As measured, unstrained NiO (R-3m) has a band gap of 4.0 eV (powder, O K-edge x-ray emission and absorption). When NiO [R-3m] (-2.25% uniaxial strain along [11-20]) is calculated with r2SCAN, the calculated band gap is 2.34 eV.